Calculated properties

formula	symmetry	experimental value	theory	result
tetragonal MgInAlO₄	P4₁22, #91	-	r2SCAN	calculated least direct gap 3.14 eV
tetragonal ZnAlCrS₄	P4₁22, #91	-	HSE06	calculated least direct gap 2.89 eV
Cu3AsS4	I-42m	band gap 1.2 eV, density 4.4 g/cm³ (luzonite)	HSEsol	calculated least direct gap 1.24 eV; calculated band gap with spin-orbit coupling 1.11 eV; density 4.60 g/cm³; energy above competing phases -33 meV/atom
triclinic K₂SbAsF₁₀	P1, #1	-	HSE06	calculated least direct gap 5.34 eV; calculated band gap with spin-orbit coupling 5.01 eV